Simulation summary

Calculations on rhombohedral Zr$_{6}$CN$_{5}$ in R32 (fixed Nb$_{6}$CN$_{5}$ cell) with r2SCAN yield a ρ(300 K) of 51 uOhm cm. Calculations on orthorhombic InAlPSb in Pmm2 with WC yield a computed direct band gap of 0.229 eV. Calculations on tetragonal Cs$_{2}$MgGeTe$_{4}$ in I$\bar{4}$2m with PET-OMAD-S (machine-learned potential) yield a lowest zone-centre optic mode frequency (negative when imaginary) of 39.95 cm⁻¹. With r2SCAN, we obtain for rhombohedral Ag$_{3}$TaSSe$_{3}$ in R3m ((0001) in-plane biaxial strain of -2.25%) a lowest zone-centre optic mode frequency (negative when imaginary) of 33.85 cm⁻¹, a direction-averaged optical dielectric constant of 4.976, an orientationally averaged refractive index in the long-wavelength limit of 2.231 and a linear birefringence (e-ray index minus o-ray index) of 0.073. Calculations on monoclinic Cs$_{5}$K$_{3}$S$_{2}$Se$_{2}$ in Cm (-1.2% [100] uniaxial strain) with r2SCAN yield a longest S bond length in the first coordination shell of 3.607 Å and an average transverse strain of 0.454 %. Calculations on trigonal Hg$_{2}$Zn$_{2}$S$_{3}$Te in P3m1 with MACE-MPA-0 (machine-learned potential) yield an elastic stiffness c44 of 10.15 GPa, a Poisson's ratio (Hill) of 0.379, a longitudinal wave velocity of the polycrystalline aggregate of 3.110 km/s, a transverse wave speed c$_{T}$ in a polycrystalline solid of 1.371 km/s and an elastic-constant Debye temperature T$_{D}$ of 156.5 K. With r²SCAN+rVV10, we obtain for Pb2ZnSSe2 in P-3m1 (remark: doubtful: the gap is so narrow that the bands may be crossed or inverted) a computed direct band gap of 0.606 eV. Calculations on monoclinic GaAl$_{3}$As$_{2}$BiSb in Cm with r2SCAN yield a computed band gap E$_{g}$ of 0.5 eV. With PET-OMat-S (machine-learned potential), we obtain for trigonal Pb$_{2}$CdSSe$_{2}$ in P$\bar{3}$m1 an E$_{form}$ of -0.5 eV per atom. With r2SCAN, we obtain for Pb5CdS6 in P-3m1 a computed band gap E$_{g}$ of 0.8 eV. With r2SCAN, we obtain for tetragonal NiAu$_{2}$Si in I4/mmm a density of electronic states g(E) within roughly 0.2 eV on either side of the Fermi level of 0.513 states/eV per atom and an average v$_{F}$ of 6.038 10⁵ m/s. With r2SCAN, we obtain for tetragonal Y$_{6}$Co$_{4}$NiPd in I4/mmm (-2.4% [100] uniaxial strain) a total magnetic moment per atom of 0.2 μB per atom. With vdW-DF-cx, we obtain for BaSrBi10 in C2/m (+6.75% shear strain between [010] and [100]) a density of electronic states g(E) within roughly 0.4 eV on either side of the Fermi level of 0.521 states/eV per atom. With PBEsol, we obtain for LaCuZnGa2 in I-4m2 a lowest zone-centre optic mode frequency (negative when imaginary) of 50.17 cm⁻¹, a phonon resistivity ρ$_{ph}$ perpendicular to c at T = 300 K of 18.14 uOhm cm, an e-ph resistivity at 300 K (I ∥ c) of 14.76 uOhm cm, an electron-phonon mass enhancement parameter λ of 0.408 and a mean free path of electrons at 300 K of 8.260 nm. Calculations on La2CoGa in R3m with PBEsol yield a compression modulus of 37 GPa. With PET-OMat-S (machine-learned potential), we obtain for tetragonal NiCo$_{2}$Ga$_{3}$ in P4/mmm an elastic stiffness c44 of 94.07 GPa, a Poisson's ratio (Hill) of 0.348, a longitudinal wave velocity of the polycrystalline aggregate of 5.190 km/s, a transverse wave speed c$_{T}$ in a polycrystalline solid of 2.506 km/s and an elastic-constant Debye temperature T$_{D}$ of 365.0 K. With PBEsol, we obtain for tetragonal Ca$_{2}$PtSe in P4/mmm (remark: doubtful) a direction-averaged optical dielectric constant of 10.06, a lattice thermal conductivity (κ$_{xx}$ + κ$_{yy}$ + κ$_{zz}$)/3 at 300 K of 3.393 W m-1 K-1, a κ$_{L}$ perpendicular to c at 300 K of 3.453 W m-1 K-1, a c-axis phonon thermal conductivity κ$_{ph}$ at T = 300 K of 3.274 W m-1 K-1, a mean κ$_{lat}$ of the monoisotopic crystal at T = 300 K of 3.457 W m-1 K-1 and an orientationally averaged refractive index in the long-wavelength limit of 3.172. With PBEsol, we obtain for monoclinic WTiSn$_{2}$S$_{8}$ in C2/m an average volume per atom of 22 Å³/atom. With PBEsol, we obtain for cubic calcium hexafluoroplumbate(IV) in Fm$\bar{3}$m (pressure: 4 GPa) a static dielectric constant of 6. Calculations on tetragonal TaCuAl$_{4}$ in P4/mmm with MGGAC yield a density of electronic states g(E) within roughly 0.2 eV on either side of the Fermi level of 0.450 states/eV per atom. With r2SCAN, we obtain for triclinic CsRbHOCl in P1 ((001) in-plane biaxial strain of +1.5%) (remark: without LO-TO splitting) a highest-frequency Γ mode without LO–TO splitting of 3783 cm⁻¹. Calculations on Ta3Cr in P4/mmm (-2% biaxial strain in the (100) plane) with r2SCAN yield a computed band gap E$_{g}$ of 0.0 eV. With PET-OMAD-S (machine-learned potential), we obtain for ZnInGaHfN4 in Pm a polycrystalline shear modulus in the Voigt-Reuss-Hill approximation of 53.93 GPa, a modulus of elasticity (Hill average) of 144.1 GPa, a Poisson's ratio (Hill) of 0.336, a longitudinal wave velocity of the polycrystalline aggregate of 5.385 km/s, a transverse wave speed c$_{T}$ in a polycrystalline solid of 2.676 km/s and an elastic-constant Debye temperature T$_{D}$ of 376.9 K. Calculations on rhombohedral Al$_{5}$AsSb$_{4}$ in R3m with PBEsol yield a compression modulus of 56 GPa. Calculations on tetragonal Hf$_{2}$ZrVN$_{4}$ in P4mm with PBEsol (remark: not the ground state) yield a density of electronic states g(E) within roughly 0.2 eV on either side of the Fermi level of 0.498 states/eV per atom, an electron spin polarization in an energy window around E$_{F}$ of 25.65 %, a polycrystalline shear modulus in the Voigt-Reuss-Hill approximation of 150.8 GPa, a modulus of elasticity (Hill average) of 379.3 GPa, an elastic stiffness c11 of 464.2 GPa and an elastic stiffness c12 of 221.8 GPa. With AM05, we obtain for rhombohedral Ge$_{3}$Si in R3m ((0001) in-plane biaxial strain of +1%) an average volume per atom of 23 Å³/atom. Calculations on Mn2CoSn in F-43m (-2.4% uniaxial strain along [111]) with PBEsol (remark: doubtful) yield a total magnetic moment per atom of 0.8 μB per atom. When unstrained Mn2CoSn (F-43m) is measured, the saturation moment per atom is 0.745 μB (polycrystal, 5 K, SQUID). With r2SCAN, we obtain for rhombohedral Y$_{4}$Ga$_{2}$Al in R$\bar{3}$m (fixed Ca$_{4}$Ga$_{2}$Al cell) (remark: doubtful) a phonon resistivity ρ$_{ph}$ perpendicular to c at T = 300 K of 243.7 uOhm cm, an e-ph resistivity at 300 K (I ∥ c) of 231.8 uOhm cm, an electron-phonon mass enhancement parameter λ of 0.939 and a mean free path of electrons at 300 K of 1.309 nm. Calculations on trigonal Lu$_{3}$SeS$_{2}$ in P$\bar{3}$m1 with GAM yield a density of electronic states g(E) within roughly 0.2 eV on either side of the Fermi level of 0.502 states/eV per atom. Calculations on Hf3Pd in P4/mmm with r²SCAN+SOC yield an average volume per atom of 20 Å³/atom. With HSE06, we obtain for Ta2Se3 in P21/m (+2.4% biaxial strain in the (100) plane, other dimensions held) a density of electronic states g(E) within roughly 0.2 eV on either side of the Fermi level of 0.275 states/eV per atom, a strain-induced change in total energy of 12.47 meV atom⁻¹ and an avg. in-plane stress (+ = tension) of 4.065 GPa. With HSE06, we obtain for rhombohedral W$_{2}$VMoC$_{4}$ in R3m an average volume per atom of 10 Å³/atom.